Computed values

SevenNet-0 (machine-learned potential) predicts that CaIn5O8 (F-43m) has a cell volume per atom of 14.8 Å³/atom.
r²SCAN+D3(BJ)-ATM gives C9H9ClN2O2 (P-1) (+1.6% isotropic strain within the (001) plane) a cell volume per atom of 9.9 Å³/atom. Experimentally, unstrained C9H9ClN2O2 (P-1) has a volume of 10.20 Å³/atom (298 K, diffraction).
MACE-MPA-0 (machine-learned potential) gives Hg3ZnTe4 (Pc) a cell volume per atom of 35.1 Å³/atom.
r2SCAN predicts that Rh5CuAl6 (Cmmm) has a cell volume per atom of 13.2 Å³/atom.
LDA gives WRu3 (Pm-3m) a cell volume per atom of 13.7 Å³/atom.
PBEsol gives BaSrCa4O6 (C2/m) a cell volume per atom of 15.2 Å³/atom.
r2SCAN gives AgCo2GaTe4 (I-42m) (remark: not the ground state; doubtful) a cell volume per atom of 26.1 Å³/atom.
HSE06 gives IrCu4Ag (P3m1) (+2% uniaxial strain along [11-20]) a cell volume per atom of 13.5 Å³/atom.
PET-OMat-S (machine-learned potential) predicts that Ni6InSb (P4/mmm) has a cell volume per atom of 12.9 Å³/atom.
PBEsol gives CuNi2AuIn2 (Cmmm) (ε_[001] = -3%, uniaxial) a cell volume per atom of 16.8 Å³/atom.
HSE06 predicts that TlMgSbBr6 (P312) has a cell volume per atom of 36.0 Å³/atom.
HSE06 predicts that TiAl7 (Fm-3m) (+2% biaxial strain in the (001) plane) has a cell volume per atom of 16.3 Å³/atom.